First-principles data

Calculations on the (100) surface of CuRuCaSi2 in I-4m2 (slab thickness = 6.0 Å) with r2SCAN+SOC yield an electron work function of 3.99 eV.
Calculations on an atomically thin sheet of gamma-indium monoselenide (2 monolayers) with SCAN+rVV10 yield an electron affinity χ of 4.53 eV. As measured, InSe (layered, R3m) has an electron affinity of 4.45 eV (few layers).
Calculations on the (010) surface of GaSc2Te in Cmcm (slab thickness = 11.0 Å) with MS0 yield an electron work function of 3.75 eV.
Calculations on a Hg-for-Al substitution (next to 9 Al and 3 Cu) in Al3Cu2Ag3 in R3m (1 of 12 replaced) with DFT-LDA yield a DOS near E_F (about ±0.4 eV) of 0.276 states/eV per atom.
Calculations on a neutral missing Ti atom (16-fold site) in V9Ti4 in R-3m (52-atom supercell) with DFT-LDA yield a DOS near E_F (about ±0.4 eV) of 1.525 states/eV per atom.
Calculations on AlIrBa2 in R3m with HSE06 hybrid DFT yield a theoretical bandgap energy of 0.00 eV.
With r2SCAN+D4, we obtain for the (100) surface of Zn2CdSSe2 in I-4m2 (slab thickness = 4.0 Å) an ionization potential of 5.77 eV.
Calculations on Zr2Hf3CN4 in I4/mmm with r2SCAN-L (remark: doubtful: it includes the strain energy of another functional's geometry) yield an E_f of -1.73 eV atom⁻¹.
With optB88-vdW, we obtain for orthorhombic sodium tetrafluoroborate a mean atomic volume of 12.1 Å³ per atom. In the lab, it shows a volume of 12.11 Å³/atom (diffraction).
With HSE06 hybrid DFT, we obtain for a W-for-vanadium substitution in Ru4VSc3 in R-3m (1 of 4 replaced) a DOS near E_F (about ±0.4 eV) of 0.381 states/eV per atom.
Calculations on Sn3TaS4Se4 in Pm with rVV10 yield a DOS near E_F (about ±0.4 eV) of 0.259 states/eV per atom, a polycrystalline shear modulus in the Voigt-Reuss-Hill approximation of 15.52 GPa, a VRH-averaged elastic modulus E of 40.37 GPa and a Voigt-Reuss-Hill Poisson ratio ν_VRH of 0.300.
Calculations on neutral interstitial H in MoCa6O8 in Fm-3m (30-atom cell, μ_i = μ_i(pure element)) with DFT-LDA (remark: doubtful: it includes the strain energy of another functional's geometry) yield a formation energy of 1.14 eV.
Calculations on the (010) surface of Ga2InN2As in Imm2 (slab thickness = 3.6 Å) with r2SCAN meta-GGA yield a γ_surf of 0.57 J/m^2.
Calculations on a neutral missing N atom in InLa2SrN in P4/mmm (30-atom supercell) with DFT (PBEsol) yield a DOS near E_F (about ±0.4 eV) of 0.686 states/eV per atom.
With HSE06 hybrid DFT, we obtain for La3O8 in P-31m a theoretical bandgap energy of 0.00 eV.
Calculations on the (10-10) surface of CuPt2Co in R-3m (slab thickness = 7.8 Å) with EAM (force field) yield a γ_surf of 2.60 J/m^2.
With r2SCAN+D4, we obtain for an In-for-Cd substitution in ZnCdMgO3 in C2/m (with 12.5% indium) a theoretical maximum gap around the Fermi energy of 1.122 eV and a theoretical highest occupied to lowest unoccupied eigenvalue gap of 0.000 eV.
With r2SCAN+D3(BJ)-ATM+SOC, we obtain for the (10-10) surface of Bi2ZnSc6 in P-62m (slab thickness = 20.2 Å) an electron work function of 3.38 eV.
Calculations on a N-for-O substitution (site 4 of 5) in Zn4MgO5 in R3m (with 20% nitrogen) with DD-RSH-CAM (remark: doubtful) yield a net magnetic moment of the simulation cell (spin only) of 0.360 μB and a largest on-site spin moment of 0.275 μB.
Calculations on In9Mg2Sr in P4/mmm with HSE12s yield a DOS near E_F (about ±0.4 eV) of 0.402 states/eV per atom.
Calculations on the (110) surface of Al4Cu3Mn in P4/mmm (slab thickness = 6.2 Å) with PBEsol+DMFT yield a highest long-lived on-site d-electron moment in the paramagnetic (PM) phase of 3.358 μB and a maximum equal-time d-shell moment of 3.517 μB.
Calculations on AlGaNiRu in Pmmm with MS0 yield a DOS near E_F (about ±0.4 eV) of 0.279 states/eV per atom.
With DFT (PBEsol), we obtain for neutral antisite Mg on the Zn sublattice (site 1 of 2) in Zn3MgSi2O8 in C2 (28-atom cell, μ_i = μ_i(pure element)) a formation energy of -2.71 eV.
Calculations on Al2CuMo5 in P-4m2 with PET-OMAD-S (machine-learned potential) yield a mean atomic volume of 14.6 Å³ per atom.